Calculated properties

GGA-PBEsol gives Sr₂GeSe₃ (No. 164) a Debye temperature from elastic wave velocities of 274.4 K. GGA-PBEsol gives ZnGa₂GeO₆ (No. 146) a Debye temperature from elastic wave velocities of 557.6 K. MACE-MPA-0 (machine-learned potential) gives Al₂Ga₂As₃Sb (No. 35) a Debye temperature from elastic wave velocities of 289.6 K. EAM (force field) gives AlAuTi (No. 187) (remark: doubtful: it relaxed to a cell whose proportions differ from the given one's by over 8%) a Debye temperature from elastic wave velocities of 212.9 K. MACE-MPA-0 (machine-learned potential) predicts that ordered AlP₀.₆As₀.₄ (No. 5) has a Debye temperature from elastic wave velocities of 454.3 K. HSE gives ordered Sr₀.₂₅Ca₀.₇₅S (No. 123) a Debye temperature from elastic wave velocities of 421.4 K. rev-vdW-DF2 predicts that Au₄Cs₆BrCl (No. 139) has a Debye temperature from elastic wave velocities of 120.4 K. rev-vdW-DF2 gives WRu3 (P4/mmm) a Debye temperature from elastic wave velocities of 457.9 K. GGA-PBEsol predicts that TaLi₂CsS₄ (No. 121) has a Debye temperature from elastic wave velocities of 182.6 K. PET-OMat-S (machine-learned potential) gives GaIn₄AsSb₄ (No. 44) a Debye temperature from elastic wave velocities of 199.6 K. r²SCAN predicts that Ba2TlVO6 (I4/m) (remark: doubtful) has a Debye temperature from elastic wave velocities of 420.5 K. LDA predicts that AlCuAu₂ (No. 123) has a Debye temperature from elastic wave velocities of 210.7 K. GGA-PBEsol gives HgIn₂Te₂ (No. 11) a Debye temperature from elastic wave velocities of 118.9 K. GGA-PBEsol predicts that WGaCN (No. 156) has a Debye temperature from elastic wave velocities of 384.2 K. GGA-PBEsol gives KLa2FeO6 (R-3) a Debye temperature from elastic wave velocities of 287.2 K. GFN1-xTB (tight binding) predicts that TiSi3C4 (Amm2) has a Debye temperature from elastic wave velocities of 795.7 K. HSE gives BiMgS₂Br (No. 12) a Debye temperature from elastic wave velocities of 243.6 K. GGA-PBEsol gives BiRh₂Ti₂As (No. 115) a Debye temperature from elastic wave velocities of 306.5 K. GGA-PBEsol gives PbV₂ (No. 139) a Debye temperature from elastic wave velocities of 337.5 K. GGA-PBEsol gives SrSi₂ (No. 164) a Debye temperature from elastic wave velocities of 379.5 K. In experiments on SrSi2 (P4332), the Debye temperature is 380 K (polycrystal, from elastic constants, quoted from Hashimoto et al.). GGA-PBEsol gives Ca2CuNiIn4 (Amm2) a Debye temperature from elastic wave velocities of 281.0 K. r²SCAN predicts that GaSiP (R3m) has a Debye temperature from elastic wave velocities of 503.8 K. WC predicts that KN₃ (No. 166) has a Debye temperature from elastic wave velocities of 203.8 K. GGA-PBEsol predicts that NiCaSi₂ (No. 166) has a Debye temperature from elastic wave velocities of 479.9 K. GGA-PBEsol predicts that Hg₂ZnMgS₄ (No. 121) has a Debye temperature from elastic wave velocities of 219.6 K. B3LYP gives ordered Al₀.₅Ga₁.₅Se₃ (No. 1) a Debye temperature from elastic wave velocities of 234.7 K. GGA-PBEsol predicts that Ga₂In₂Sc₄SrBa (No. 38) has a Debye temperature from elastic wave velocities of 239.3 K. PBEsol+SOC gives HfLi₄S₄ (No. 121) a Debye temperature from elastic wave velocities of 260.2 K. r²SCAN gives CoRuSc₂ (No. 123) a Debye temperature from elastic wave velocities of 424.0 K. GGA-PBEsol predicts that Sr₂SbBr (No. 166) has a Debye temperature from elastic wave velocities of 181.0 K. MACE-MPA-0 (machine-learned potential) predicts that ZnPd₂Cr (No. 69) has a Debye temperature from elastic wave velocities of 357.2 K. LDA predicts that NaGeP (No. 160) has a Debye temperature from elastic wave velocities of 354.1 K.